| Compound | Space group | Case | Theory | Calculated bandgap energy [eV] | experiment |
|---|---|---|---|---|---|
| SnPbGe2 | Pmn21 | (100) surface, 4.4 Å film | DFT-PBEsol | 0.2 | - |
| (010) TlAlPAs surface | Pm | d_slab = 14.6 Å | HSE06+D3(BJ) | 1.3 | - |
| potassium bismuth sulfide | R-3m | - | HSE06@PBE | 2.1 | band gap = 1.55 eV (powder, diffuse reflectance) |
| AlB2N3 | Amm2 | - | HSE06@PBE | 4.5 | - |